First-principles data

potassium nickel oxide K₂NiO₂ in I4/mmm, under -1% of biaxial strain in the (001) plane | GGA-PBEsol | unit-cell edge length a: 3.879 angstrom | lattice parameter c: 12.69 angstrom [measured: unstrained K2NiO2 (I4/mmm): a = 3.953, c = 12.838 Å (diffraction)]
L10 NiFe in P4/mmm | GGA-PBEsol | unit-cell edge length a: 2.467 angstrom | lattice parameter c: 3.534 angstrom [measured: a = 2.533, c = 3.582 Å (tetrataenite, X-ray diffraction)]
In3As2Sb in Pm, Te substituting for Sb (site 1 of 2), 1 in 4 | GGA-PBE | unit-cell edge length a: 7.820 angstrom | unit-cell parameter b: 4.500 angstrom | lattice parameter c: 11.00 angstrom | mean dopant-site bond length (CN = 4): 2.952 angstrom | relative change in mean atomic volume: 1.384 %
Co-Pt-Al compound CoPtAl₂ in P4/mmm, zinc substitutional on platinum, 1 in 8 | GGA-PBE | unit-cell edge length a: 2.985 angstrom | lattice parameter c: 5.939 angstrom | mean dopant-site bond length (CN = 14): 2.794 angstrom | relative change in mean atomic volume: -0.135 %
antifluorite dilithium oxide, zinc substitutional on lithium, 1 in 16 | GGA-PBEsol | unit-cell edge length a: 4.691 angstrom | mean dopant-site bond length (CN = 4): 2.127 angstrom | relative change in mean atomic volume: 7.039 %
Nb4AsP3 in C2 | r²SCAN | unit-cell edge length a: 4.763 angstrom | unit-cell parameter b: 11.52 angstrom | lattice parameter c: 4.763 angstrom | conventional-cell β: 90.40 °
platinum palladium silicide PtPdSi in Amm2 | GGA-PBEsol | unit-cell edge length a: 3.509 angstrom | unit-cell parameter b: 11.19 angstrom | lattice parameter c: 6.462 angstrom
SiO₂ (silicon(IV) oxide) in C2, gallium substitutional on silicon (site 3 of 4), 12.5% Ga | GGA-PBE | unit-cell edge length a: 7.739 angstrom | unit-cell parameter b: 12.10 angstrom | lattice parameter c: 4.973 angstrom | mean dopant-site bond length (CN = 4): 1.844 angstrom | relative change in mean atomic volume: 2.310 %